Computed values

With PW91, we obtain for GeSe2(010) (Fdd2) (slab thickness = 16.1 Å) an electron affinity of 4.74 eV.
With DFT-LDA, we obtain for MgSnO2(010) (P2_1/m) (slab thickness = 5.3 Å) an electron affinity of 3.35 eV.
Calculations on SnSiO4(100) (P-42_1m) (slab thickness = 9.1 Å) with HSE06+D3(BJ)-ATM yield an electron affinity of 5.03 eV.
With PBE0@PBE, we obtain for SiGe(100) (Ama2) (d_slab = 3.9 Å, hydrogen termination) an electron affinity of 2.24 eV.
With SCAN, we obtain for the (010) surface of Cu2SnS3 (Cc) (5.7 Å film) an electron affinity of 4.98 eV.
Calculations on a 2D sheet of WTe2 with HSEsol yield an electron affinity of 3.39 eV.
Calculations on CdTe(110) (slab thickness = 4.7 Å) with RPBE+D3 yield an electron affinity of 3.02 eV. Measurements on CdTe (zinc blende, F-43m) find an electron affinity of 4.28 eV (300 K).
With DFT-LDA, we obtain for a sheet of GeCrTe3 an electron affinity of 4.90 eV.
With GGA-PBEsol, we obtain for the (010) surface of Cu2ClBr (Pmc21) (6.6 Å film) an electron affinity of 3.71 eV.
Calculations on Li2HfO3(100) (C2/m) (slab thickness = 4.7 Å) with HSE06@PBE yield an electron affinity of 1.11 eV.
With r2SCAN+rVV10, we obtain for a 2D sheet of 3R-MoTe2 (layer count 1) an electron affinity of 3.90 eV. Experimentally, MoTe2 (P63/mmc) has an electron affinity of 4.14 eV (film, 5.6 nm, UPS valence edge combined with the Tauc gap).
Calculations on a (111)-oriented film of SrF2 (roughly 10 angstroms thick) with HSE yield an electron affinity of 1.08 eV.
With r²SCAN, we obtain for the (0001) surface of α-Ga2O3 (R-3c) (9.0 Å film) an electron affinity of 3.53 eV. Experimentally, Ga2O3 (C2/m) has an electron affinity of 4 eV (approximate).
With PBE+U, we obtain for ZnO(10-10) (slab thickness = 5.6 Å) an electron affinity of 4.42 eV. Experiment gives it an electron affinity of 4.6 eV (single crystal, (10-10) face, sputtered and annealed, extrapolated to time zero after annealing, ARUPS).
Calculations on orthorhombic BaCl2(010) (Pnma) (slab thickness = 9.4 Å) with HSE06@PBE yield an electron affinity of 1.52 eV.
Calculations on ScAlN2(11-20) (R-3m) (slab thickness = 6.1 Å) with GGA-PBEsol yield an electron affinity of 2.66 eV.
Calculations on a (11-20) film of Ga3Al2Sb5 (about 9 Å thick ({110} on the underlying cubic axes), with As for the outermost Sb) with GGA-PBE yield an electron affinity of 4.10 eV.
Calculations on LiAgTe(110) (F-43m) (slab thickness = 4.6 Å) with PBE+D3(BJ) yield an electron affinity of 2.94 eV.
With HSE06@PBE, we obtain for the (010) surface of GeSiO4 (Cmmm) (12.3 Å film) an electron affinity of 4.90 eV.
Calculations on a sheet of InGa2Se2S (Cm) (2 layers) with PBE+D3(BJ) (remark: doubtful) yield an electron affinity of 4.16 eV.
Calculations on K2PdCl6(111) (Fm-3m) (slab thickness = 23.0 Å) with r²SCAN yield an electron affinity of 5.76 eV.
With GGA-PBEsol, we obtain for HgZnSeTe(11-20) (R3m) (slab thickness = 8.6 Å) an electron affinity of 4.37 eV.
Calculations on a 2D sheet of alpha-GeSe (Pnma) (2 monolayers) with rev-vdW-DF2 yield an electron affinity of 3.70 eV. Measurements on GeSe (Pnma) find an electron affinity of 4.27 eV (ionisation energy less the band gap).
With GGA-PBEsol, we obtain for orthorhombic LiMgN(001) (slab thickness = 12.5 Å) an electron affinity of 2.41 eV.